Crystal & Symmetry & Case & Theory & Computed smallest valence-to-conduction band gap at the same k-point [eV] & observed \\
\hline
fluorite CdF2 & Fm-3m & +0.8% biaxial strain in the (001) plane & LDA & 3.317 & unstrained CdF2 (Fm-3m): smallest direct gap 8.4 eV \\
galena (PbS) & Fm-3m & - & GW (G0W0@LDA) & 0.612 & smallest direct gap 0.41 eV (rocksalt, 300 K) \\
NaSnAs & P63mc & on the lattice of NaSnP & HSE06@PBE & 1.902 & unstrained NaSnAs (P63mc): smallest direct gap 0.76 eV (powder, diffuse reflectance) \\
wurtzite aluminium nitride & P6₃mc, No. 186 & -1.5% [112̄0] uniaxial strain & HSE06 & 5.652 & unstrained AlN (hexagonal, P63mc): band gap 6.0 eV \\
LaPS₄ & I4̄, No. 82 & - & HSE06@PBE & 3.008 & - \\
CdBeSSe & P3m1, No. 156 & - & HSEsol & 2.868 & - \\
In2GaP2As & I-4m2 & - & PBE+D3(BJ) & 0.342 & - \\
YAuO2 & P63/mmc & - & GW (G0W0@PBE) & 3.699 & - \\
LiF & Fm-3m & - & r²SCAN & 10.14 & band gap 14.2 eV \\
cesium hexafluoroniobate(V) (CsNbF₆) & R3̄, No. 148 & - & PBE0@PBE & 9.094 & - \\
Ga₂BAs₃ & I4̄m2, No. 119 & - & GGA-PBE & 0.537 & - \\
NaI & Fm-3m & - & GW (G0W0@PBE) & 5.636 & band gap 5.9 eV (300 K, Tl-activated scintillator) \\